{"compound": "thallium metal", "space_group": "Cmcm", "method": "DFT-PBEsol", "atomic volume [Å3/atom]": 28.6, "experiment": "Tl (P63/mmc): volume = 28.57 Å³/atom (297 K, diffraction)"}
{"compound": "Cd2Th", "space_group": "P6/mmm", "method": "PET-MAD-S 1.6 (machine-learned potential)", "atomic volume [Å3/atom]": 25.2}